Computed values

## VRuLaSi2 (I-4m2)
PBEsol results
remark: without LO-TO splitting
ω_max(Γ): 386 cm-1

## Ti (P6/mmm), +0.5% uniaxial strain parallel to [0001]
WC results
remark: doubtful: the average over energy may be far from the value at the Fermi level itself, and can even change the other way
N(E) within ~0.2 eV of EF: 1.020 states/eV per atom

## CuBGeS4 (I-4)
HSE06 results
theoretical Eg: 2.98 eV

## Ti2HfGeO8 (Cmmm), at the lattice parameters of HfSn2GeO8
HSE06+BSE results
binding energy of the lowest Q = 0 exciton: 0.470 eV
real part of the complex refractive index at 589 nm with excitonic effects: 2.428

## Ni2CaAs2 (P4/nmm), (001) biaxial strain, ε = -1.5%
r2SCAN results
theoretical Eg: 0.00 eV
expt.: unstrained Ni2CaAs2 (I4/mmm): band gap 0 eV (a metal, no gap)

## Al5GaP5As (Pmm2), +4.5% shear strain between [001] and [010]
HSE06 results
theoretical Eg: 1.88 eV

## Cd4HfSc3 (P4/mmm)
PBEsol results
remark: without LO-TO splitting
ω_max(Γ): 196 cm-1

## AlRhMo2 (P4/mmm)
HSE06 results
E_f: -0.19 eV/atom

## Al5InSbAs5 (Pmm2)
PBEsol results
longitudinal sound velocity vl (polycrystalline): 5.170 km/s
transverse acoustic velocity vT in polycrystalline form: 2.869 km/s
Debye temperature derived from elastic moduli: 326.7 K

## TlHg2LiTe4 (I-42m)
PBEsol results
C44: 14.47 GPa
Poisson's ratio (Voigt–Reuss–Hill average): 0.344
longitudinal sound velocity vl (polycrystalline): 2.576 km/s
transverse acoustic velocity vT in polycrystalline form: 1.255 km/s
Debye temperature derived from elastic moduli: 129.7 K

## MnTe2 (R-3m), (0001) biaxial strain, ε = -0.8%
rev-vdW-DF2 results
lattice parameter along the a axis: 3.736 Å
cell length c: 37.39 Å
D_calc: 6.837 g/cm3
avg. NN distance rNN: 2.657 Å
minimum first-shell distance around Mn: 2.653 Å
longest Mn–X distance (X = first-shell neighbor): 2.665 Å
expt.: unstrained MnTe2 (Pa-3): density 6.15 g/cm³ (from lattice constant)

## Bi2Ba4Se (I4/mmm)
r2SCAN results
mh* (harmonic average over directions): 0.363 m0

## AgCrTi2 (P4/mmm)
revTPSS results
E_f: -0.01 eV/atom

## Nb6FeBi2 (P-62m), -4.5% biaxial strain in the (11-20) plane
r2SCAN+rVV10+SOC results
N(E) within ~0.2 eV of EF: 0.747 states/eV per atom

## Co3Al2 (P4/mmm)
SevenNet-0 (machine-learned potential) results
E_f: -0.47 eV/atom

## Sn2Cd3Se4Te (Imm2)
HSE06 results
E_f: -0.45 eV/atom